First-principles data

r2SCAN run on Sc3Co2Si3 (Cmcm), (010) surface finished: surface energy = 1.36 J/m2
r²SCAN+rVV10 run on (SOF3)(AsF6) (Pnma, no. 62) finished: volume = 13.2 Å³/atom [experiment: volume 14.15 Å³/atom (diffraction)]
r2SCAN run on AlAsO4·H2O (P-1) finished: magnetic moment = 0.00 μB/atom
r2SCAN run on La3BiO7 (Cmcm, no. 63) finished: density = 6.96 g/cm³, energy above competing phases = -62 meV/atom, cohesive energy = 6.02 eV/atom
r2SCAN run on TmCu3Ni4O12 (Im-3, no. 204) finished: resistivity times mean free path = 31.0 10⁻¹⁶ Ω m², resistivity times mean free path, along the best axis = 31.0 10⁻¹⁶ Ω m², resistivity times mean free path, along the worst axis = 31.0 10⁻¹⁶ Ω m², spin polarisation of the current, negative for the minority spin = 100 %
r²SCAN+U run on columbite-type nickel metavanadate finished: formation energy = -2.10 eV/atom
r²SCANh run on SnGeO4 (Cmmm) finished: calculated band gap = 2.91 eV
r2SCAN run on Ra2HCl2F (P4/nmm) finished: shear modulus = 17 GPa, Young's modulus = 45 GPa
r²SCAN+U run on K3V3O8 (P-3m1, no. 164) finished: largest atomic moment = 1.48 μB, magnetisation = 0.00 T, lead of parallel spins over the best other order = -4 meV per magnetic atom
HSE06 run on potassium pentafluorobismuthate(III) (Pnma, no. 62) finished: calculated band gap = 6.13 eV
r2SCAN run on BiInTe (Pnma, no. 62) finished: electronic permittivity by r2SCAN = 14.46
HSE06 run on montebrasite (LiAl(PO4)(OH)) finished: calculated band gap = 7.94 eV
r2SCAN run on Ca2AuSi2 (0 0 1) surface (Immm, no. 71) finished: work function = 2.31 eV
r2SCAN run on ordered Zr0.5Ti0.5W2 (F-43m, no. 216) finished: magnetic moment = 0.00 μB/atom
r²SCAN+rVV10 run on bayerite (aluminium hydroxide) finished: volume = 7.1 Å³/atom
PBEsol run on Ta4AlC3 (P63/mmc) finished: bulk modulus = 249 GPa [experiment: bulk modulus 261 GPa (powder, anvil cell compression)]
r2SCAN run on Mn7AuN2 (0 0 1) surface (P4/mmm, no. 123) finished: surface energy = 1.50 J/m2
r2SCAN run on NdFe4B4 (P4_2/n, no. 86) (remark: 4f moments left out) finished: largest atomic moment = 1.82 μB, magnetisation = 0.00 T, size of the spin polarisation at Fermi level = 0.00 %, lead of parallel spins over the best other order = -112 meV per magnetic atom [experiment: NdFe4B4 (phase not stated): saturation moment per atom 0.189 μB (4.2 K, magnetisation in 1.8 T)]
r2SCAN run on YNi2Ge2 (I4/mmm, no. 139) finished: bulk modulus = 129 GPa
LAK run on NaZnP (P4/nmm, no. 129) finished: calculated least direct gap = 1.59 eV
r2SCAN run on Rb3AlO3 (C2/m, no. 12) finished: density = 4.04 g/cm³, energy above competing phases = -62 meV/atom, cohesive energy = 4.16 eV/atom
r2SCAN run on calcium zirconium borate (R-3, no. 148) finished: electronic permittivity by r2SCAN = 3.29
r2SCAN run on MgRh2P (Pnma) finished: density = 7.59 g/cm³, energy above competing phases = -3 meV/atom, cohesive energy = 4.78 eV/atom, states at Fermi level = 0.37 per eV per atom
r²SCAN+rVV10 run on K2TeI6 (P21/c) finished: formation energy = -0.86 eV/atom
DD-RSH-CAM run on phosphorus (C2/m, no. 12) finished: calculated excess of the least direct gap over the band gap by DD-RSH-CAM = 0.38 eV
r2SCAN run on Nb2Fe3Si (P6_3/mmc, no. 194) finished: shear modulus = 109 GPa, Young's modulus = 272 GPa
r²SCAN+U run on BaZnCoF7 (P2_1/c, no. 14) finished: density = 4.96 g/cm³, energy above competing phases = 3 meV/atom
r2SCAN run on VMnB3 (Cmcm, no. 63) finished: density = 5.72 g/cm³, energy above competing phases = -2 meV/atom, cohesive energy = 5.95 eV/atom, states at Fermi level = 0.33 per eV per atom
r²SCAN+rVV10 run on BaIn2Te2S2 (Cccm, no. 66) finished: volume = 33.3 Å³/atom
r2SCAN run on NdVGe3 (P6_3/mmc, no. 194) (remark: 4f moments left out) finished: largest atomic moment = 1.53 μB, magnetisation = 0.00 T, size of the spin polarisation at Fermi level = 0.00 %, lead of parallel spins over the best other order = -136 meV per magnetic atom
r2SCAN run on CoAl5 (I4/mcm, no. 140) finished: density = 3.51 g/cm³, energy above competing phases = 30 meV/atom, cohesive energy = 4.01 eV/atom, states at Fermi level = 0.25 per eV per atom
r2SCAN run on ZrSnTe4 (1 0 2) surface (P2/m, no. 10) finished: surface energy = 0.02 J/m2